CaY2O2 (space group I4/mmm), (100) surface, 9.7 Å film
functional: r²SCAN+D3(BJ)
vacuum work function: 2.52 eV

IrB (space group Cmcm)
functional: DFT (LDA)
near-Fermi-level density of states (DOS, window half-width ≈ 0.2 eV): 0.126 states/eV per atom

Ag2CuSbTe4 (space group I-42m), (100) surface, 6.2 Å film
functional: DFT-PBEsol
γ_surf: 0.38 J/m2

MgPt₄Pd₄(100) slab (space group I4/mmm, No. 139), 8.3 Å thick
functional: MVS
near-Fermi-level density of states (DOS, window half-width ≈ 0.2 eV): 1.267 states/eV per atom

Pb4Sn3S7 (space group Imm2), neutral Pb vacancy (site 3 of 4), 28-atom cell
functional: PBEsol0
calculated max. energy gap near EF: 1.278 eV
calculated gap between the highest occupied and lowest unoccupied levels: 1.278 eV

Li₄SrAs₂ (space group R3̄m, No. 166), silicon-for-arsenic substitution (SiAs), site fraction 1/14
functional: BLYP+D3
remark: doubtful: it includes the strain energy of another functional's geometry
substitution energy E_sub: 2.93 eV

IrCu₂Al₄ (space group Cmmm, No. 65)
functional: hybrid DFT (HSE06)
near-Fermi-level density of states (DOS, window half-width ≈ 0.4 eV): 0.177 states/eV per atom

PtTe₂ (space group P6₃mc, No. 186)
functional: DFT (LDA)
remark: doubtful: it includes the strain energy of another functional's geometry
formation energy: -0.38 eV/atom
observed: PtTe2 (P-3m1): formation enthalpy = -81 kJ/mol (powder, 298.15 K, calorimetry)

LaYS2 (space group R-3m), (11-20) surface, 5.9 Å film
functional: BLYP
remark: doubtful: it includes the strain energy of another functional's geometry
γ_surf: 0.85 J/m2

ordered Ga₀.₂Al₀.₈P₀.₄As₀.₆ (space group Imm2, No. 44)
functional: DFT-PBEsol
formation energy: -0.45 eV/atom

B2 W₀.₅Mo₀.₅, neutral molybdenum-on-tungsten antisite (MoW), 32-atom simulation cell, Mo-rich chemical potentials
functional: r²SCAN+SOC
E_form: 0.02 eV

Mg₃ZnCd₂S₄Se₂ (space group P1, No. 1)
functional: SCAN0
reflectivity at 589 nm: 12.85 %
n at 589 nm: 2.118
optical extinction coefficient at a wavelength of 589 nm: 0.000
n at 193 nm: 2.733
optical extinction coefficient at a wavelength of 193 nm: 0.940